Formula & Symmetry & System & Method & Remark & Result & observed \\
\hline
rutile-type ZrO2 & P42/mnm & +2.4% biaxial strain in the (001) plane & rigid-ion Morse (force field) & - & strain energy per atom 19.73 meV per atom; average in-plane stress (tensile positive) 10.03 GPa & - \\
platinum & Fm-3m, cubic & - & PBE & - & second-order elastic constant C$_{44}$ 63.76 GPa; Poisson's ratio ν$_H$ in the Hill approximation 0.398; polycrystalline P-wave velocity 3.945 km s⁻¹; transverse sound velocity v$_t$ of the polycrystalline aggregate 1.623 km s⁻¹; elastic Debye temperature θ$_D$ 218.8 K & C44 76 GPa (fcc), Poisson's ratio 0.39 (fcc, 293 K), longitudinal speed of sound 3.96 km/s (298 K), transverse speed of sound 1730 m/s (293 K), Debye temperature 240 K (calorimetric, low-temperature limit) \\
Mo$_2$KO$_4$ & Fd-3m, cubic & - & SCAN & not the ground state & magnetic moment per atom 0.71 μB per atom & - \\
L10 PdPt & P4/mmm, tetragonal & +0.75% isotropic strain within the (001) plane & r2SCAN & - & density of states within about 0.2 eV of the Fermi energy 1.764 states/eV per atom; average v$_F$ 3.341 10⁵ m/s & - \\
Cu$_2$AgNi & P-3m1, trigonal & - & PBEsol & - & average volume per atom 12.6 Å^3/atom & - \\
PtNbSe$_2$Te$_2$ & P2/m, monoclinic & - & PBE+D3(BJ) & - & density of states within about 0.2 eV of the Fermi energy 0.618 states/eV per atom & - \\
MoW$_2$VS$_8$ & P-6m2, hexagonal & at the lattice parameters of NbW$_2$MoS$_8$ & PBE+D3(BJ) & - & magnetic moment per atom 0.07 μB per atom & - \\
SnTiSe$_4$ & - & two-dimensional crystal & LDA & - & WF 5.78 eV & - \\
Si3GeO8 & Pmmm & +1.5% uniaxial strain along [100] & rigid-ion Morse (force field) & - & strain energy per atom 2.350 meV per atom; axial stress under uniaxial loading (tensile positive) 5.727 GPa & - \\
Cd2Cr4O9F2 & C2/m & - & PBE+U & - & calculated E$_g$ sampled on the k-grid (possibly larger than the full-zone gap, set to 0 when less than 0.1 eV) 0.00 eV & - \\
CoPtCu & P3m1 & +4.5% biaxial strain in the (0001) plane & PBE & - & average volume per atom 13.9 Å^3/atom & - \\
FeCo & Cmmm, orthorhombic & -1% isotropic strain within the (001) plane & PBEsol & - & average volume per atom 10.9 Å^3/atom & unstrained FeCo (Pm-3m): volume 11.66 Å³/atom (diffraction) \\
V$_3$TiO$_6$ & R3, rhombohedral & +1% isotropic strain within the (0001) plane & r2SCAN & - & calculated band-gap energy 0.00 eV & - \\
In$_2$Pt & Fm-3m, cubic & - & rSCAN & - & average volume per atom 21.8 Å^3/atom & volume 21.37 Å³/atom (diffraction) \\
Ni$_7$Tb$_3$B$_2$ & P6$_3$/mmc, hexagonal & - & PBE & - & E$_{form}$ -0.50 eV/atom & - \\
InRbCs$_2$F$_6$ & Fm-3m, cubic & uniaxially strained by -4.5% along [111] & PBEsol & doubtful & orientationally averaged effective hole mass (harmonic average) 1.782 m_e & - \\
Mn4InAlB4 & Cmmm & - & r2SCAN & - & magnetic moment per atom 1.06 μB per atom & - \\
Fe$_7$CuC$_2$ & P4/mmm, tetragonal & - & PBE & - & magnetic moment per atom 1.33 μB per atom & - \\
MoWO$_6$ & P4/mmm, tetragonal & - & PBE & - & E$_{form}$ -2.01 eV/atom & - \\
In$_2$O$_2$Te & I4/mmm, tetragonal & - & SevenNet-l3i5 (machine-learned potential) & without LO-TO splitting & top zone-centre optical mode 470 cm-1 & - \\
NiPdPtMn & Pmmm, orthorhombic & - & PBE & - & density of states within about 0.2 eV of the Fermi energy 0.912 states/eV per atom; average v$_F$ 3.264 10⁵ m/s; degree of spin polarisation around E$_F$ 6.53 %; maximum local spin moment 3.427 μ_B & - \\
NbVC$_2$ & R-3m, rhombohedral & - & PBEsol & - & density of states within about 0.2 eV of the Fermi energy 0.432 states/eV per atom; average v$_F$ 4.825 10⁵ m/s & - \\
CdMnPI & P3m1, trigonal & - & PBE & - & magnetic moment per atom 0.99 μB per atom & - \\
RhHfGe & P-62m, hexagonal & at 8 GPa & PET-OMat-S (machine-learned potential) & - & average volume per atom 15.9 Å^3/atom & - \\
rock-salt argentous fluoride & - & uniaxially strained by +2.4% along [001] & LDA & - & mass density 7.648 g cm⁻³; nearest-neighbor distance averaged over all atoms 2.370 angstrom; shortest F–X distance (X in the first shell) 2.370 angstrom; largest F–ligand distance in the first coordination shell 2.451 angstrom; ⟨ε$_⊥$⟩ -0.989 % & unstrained AgF (rock salt (B1), Fm-3m): density 7.076 g/cm³ \\
CeLaTe6 & - & sheet, +1% biaxial strain in its plane & PBEsol & doubtful & density of states within about 0.2 eV of the Fermi energy 0.738 states/eV per atom; degree of spin polarisation around E$_F$ 62.82 % & - \\
yttrium monoaluminate & P3m1, trigonal & - & HSE06 & - & calculated band-gap energy 4.38 eV & - \\
hexagonal NiMnGe & P6$_3$/mmc, hexagonal & -3% isotropic strain within the (0001) plane & LDA & - & calculated band-gap energy 0.00 eV & - \\
Ni$_3$Pt$_2$Co$_3$ & P-4m2, tetragonal & +1.6% isotropic strain within the (001) plane & EAM (force field) & - & average volume per atom 11.7 Å^3/atom & - \\
calcium monosilicide & Fm-3m, cubic & - & TPSS & - & density of states within about 0.2 eV of the Fermi energy 1.918 states/eV per atom; average v$_F$ 3.052 10⁵ m/s & - \\
stannite-type AZTS & - & - & GW (G0W0@PBE) & - & calculated E$_g$^dir 0.715 eV & - \\
GaNi$_2$Sb & Pmn2$_1$, orthorhombic & uniaxially strained by +1.2% along [001] & PBEsol & - & density of states within about 0.2 eV of the Fermi energy 0.322 states/eV per atom; strain energy per atom 0.422 meV per atom; axial stress under uniaxial loading (tensile positive) 0.943 GPa & - \\